Na2SeO4 (space group Cmcm); DFT (r2SCAN); a-axis length 5.886 Å; lattice parameter b 9.191 Å; length of lattice vector c 7.061 Å; crystal density 3.286 g/cm^3; mean nearest-neighbour (NN) spacing 1.836 Å; minimum first-shell distance around O 1.643 Å; vs measured: Na2SeO4 (Fddd): density 3213 kg/m³, or 3.213 g/cm³ (290 K)
γ-zirconium monohydride; DFT (r2SCAN); a-axis length 3.253 Å; length of lattice vector c 4.960 Å; crystal density 5.837 g/cm^3; mean nearest-neighbour (NN) spacing 2.045 Å; minimum first-shell distance around Zr 2.045 Å; longest Zr bond length in the first coordination shell 2.045 Å; vs measured: a = 3.243, c = 4.948 Å (diffraction)
In3Al2B3P8 (space group P222); DFT (r2SCAN); a-axis length 5.217 Å; lattice parameter b 5.261 Å; length of lattice vector c 10.80 Å; crystal density 3.800 g/cm^3; mean nearest-neighbour (NN) spacing 2.177 Å; minimum first-shell distance around P 2.008 Å
BiErZr (space group P4/nmm); DFT (PBEsol); a-axis length 4.408 Å; length of lattice vector c 8.150 Å; crystal density 9.803 g/cm^3; mean nearest-neighbour (NN) spacing 3.128 Å; minimum first-shell distance around Er 3.160 Å; longest Er bond length in the first coordination shell 3.500 Å
Ni2In3 (space group P-3m1), +2.4% uniaxial strain along [0001]; DFT (r2SCAN); a-axis length 4.353 Å; length of lattice vector c 5.444 Å; crystal density 8.586 g/cm^3; mean nearest-neighbour (NN) spacing 2.653 Å; minimum first-shell distance around In 2.630 Å; longest In bond length in the first coordination shell 3.160 Å; vs measured: unstrained Ni2In3 (P-3m1): a = 4.39 Å (experimental value quoted from a crystallographic compilation)
BrCl3W (space group C2/m), 1.5 GPa; r2SCAN+D3(BJ); a-axis length 11.69 Å; lattice parameter b 6.559 Å; length of lattice vector c 7.897 Å; crystal density 5.365 g/cm^3; mean nearest-neighbour (NN) spacing 2.374 Å; minimum first-shell distance around Br 2.639 Å
delafossite copper indium oxide; hybrid DFT (HSE06); a-axis length 3.310 Å; length of lattice vector c 17.34 Å; crystal density 6.368 g/cm^3; mean nearest-neighbour (NN) spacing 1.924 Å; minimum first-shell distance around Cu 1.838 Å; longest Cu bond length in the first coordination shell 1.838 Å; vs measured: a = 3.292, c = 17.388 Å (delafossite)
Pb4S3Se2Sn (space group I4/mmm), 4 GPa; DFT (r2SCAN); a-axis length 4.179 Å; length of lattice vector c 29.50 Å; crystal density 7.746 g/cm^3; mean nearest-neighbour (NN) spacing 2.913 Å; minimum first-shell distance around Pb 2.898 Å; longest Pb bond length in the first coordination shell 3.034 Å
WTeO6 (space group Cmmm); DFT (r2SCAN); a-axis length 7.312 Å; lattice parameter b 12.68 Å; length of lattice vector c 7.568 Å; crystal density 5.787 g/cm^3; mean nearest-neighbour (NN) spacing 1.892 Å; minimum first-shell distance around O 1.888 Å
ordered Hf0.25Zr0.75TiGe (space group Amm2); DFT (r2SCAN); a-axis length 5.378 Å; lattice parameter b 5.378 Å; length of lattice vector c 14.92 Å; crystal density 7.190 g/cm^3; mean nearest-neighbour (NN) spacing 2.730 Å; minimum first-shell distance around Hf 2.780 Å
CrHfN4Ti2 (space group R3m), 8 GPa; DFT (PBEsol); a-axis length 3.018 Å; length of lattice vector c 28.46 Å; crystal density 8.481 g/cm^3; mean nearest-neighbour (NN) spacing 2.091 Å; minimum first-shell distance around Ti 2.094 Å; longest Ti bond length in the first coordination shell 2.117 Å
Sn6GeSi5 (space group P3m1), +0.75% biaxial strain in the (11-20) plane; DFT (r2SCAN); a-axis length 4.256 Å; length of lattice vector c 21.29 Å; crystal density 4.630 g/cm^3; mean nearest-neighbour (NN) spacing 2.550 Å; minimum first-shell distance around Si 2.385 Å; longest Si bond length in the first coordination shell 2.630 Å
CuFeHf4P2 (space group Pm), +2% [001] uniaxial strain; DFT (r2SCAN); a-axis length 5.162 Å; lattice parameter b 3.538 Å; length of lattice vector c 7.588 Å; crystal density 11.37 g/cm^3; mean nearest-neighbour (NN) spacing 2.471 Å; minimum first-shell distance around Hf 2.577 Å
Ge3Y4 (space group I-43d), 1.5 GPa; DFT (r2SCAN); a-axis length 8.785 Å; crystal density 5.618 g/cm^3; mean nearest-neighbour (NN) spacing 2.879 Å
Mo2Re2SSe7 (space group Cm), +1.6% uniaxial strain along [001]; r2SCAN+D3(BJ); a-axis length 26.46 Å; lattice parameter b 3.205 Å; length of lattice vector c 5.870 Å; crystal density 7.863 g/cm^3; mean nearest-neighbour (NN) spacing 2.479 Å; minimum first-shell distance around S 2.350 Å
Br2O6Sb4Sr (space group I4/mmm), (001) biaxial strain, ε = -1.5%; HSE06+D3; a-axis length 3.723 Å; length of lattice vector c 33.46 Å; crystal density 5.945 g/cm^3; mean nearest-neighbour (NN) spacing 2.307 Å; minimum first-shell distance around Br 3.068 Å; longest Br bond length in the first coordination shell 4.293 Å
In4AlP4Sb (space group Imm2), +1.5% biaxial strain in the (001) plane; DFT (r2SCAN); a-axis length 4.265 Å; lattice parameter b 4.266 Å; length of lattice vector c 29.19 Å; crystal density 4.577 g/cm^3; mean nearest-neighbour (NN) spacing 2.555 Å; minimum first-shell distance around Al 2.441 Å
N5Nb3TaV (space group Cm), (001) biaxial strain, ε = -1%; DFT (r2SCAN); a-axis length 7.517 Å; lattice parameter b 2.891 Å; length of lattice vector c 9.925 Å; crystal density 9.370 g/cm^3; mean nearest-neighbour (NN) spacing 2.158 Å; minimum first-shell distance around Nb 2.126 Å
Hf3PtSb2Zr3 (space group P-62m); DFT (r2SCAN); a-axis length 7.786 Å; length of lattice vector c 3.693 Å; crystal density 10.69 g/cm^3; mean nearest-neighbour (NN) spacing 2.851 Å; minimum first-shell distance around Hf 2.673 Å; longest Hf bond length in the first coordination shell 2.673 Å
C6H10Cl4N4Pt (space group P-1), 1 GPa; HSE06+D3; a-axis length 6.950 Å; lattice parameter b 6.957 Å; length of lattice vector c 7.152 Å; crystal density 2.643 g/cm^3; mean nearest-neighbour (NN) spacing 1.272 Å; minimum first-shell distance around Cl 2.066 Å; vs measured: C6H10Cl4N4Pt (P-1): a = 7.022 Å (293 K, powder X-ray diffraction, on the paper's own axes)
Co2Mo3Rh2Ta (space group Fmm2); DFT (r2SCAN); a-axis length 5.428 Å; lattice parameter b 7.570 Å; length of lattice vector c 10.83 Å; crystal density 11.82 g/cm^3; mean nearest-neighbour (NN) spacing 2.627 Å
Nb2Sn3Pb (space group Fdd2); DFT (r2SCAN); a-axis length 5.689 Å; lattice parameter b 19.50 Å; length of lattice vector c 9.938 Å; crystal density 9.028 g/cm^3; mean nearest-neighbour (NN) spacing 2.911 Å
Cu2CdSiSe3Te (space group Cm); hybrid DFT (HSE06); a-axis length 8.319 Å; lattice parameter b 8.248 Å; length of lattice vector c 6.927 Å; crystal density 5.455 g/cm^3; mean nearest-neighbour (NN) spacing 2.409 Å; β angle of the conventional unit cell 125.9 deg
alpha-magnesium hydride; DFT (r2SCAN); a-axis length 4.472 Å; length of lattice vector c 2.989 Å; crystal density 1.462 g/cm^3; mean nearest-neighbour (NN) spacing 1.927 Å; vs measured: a = 4.517, c = 3.02 Å (tetragonal), density 1.45 g/cm³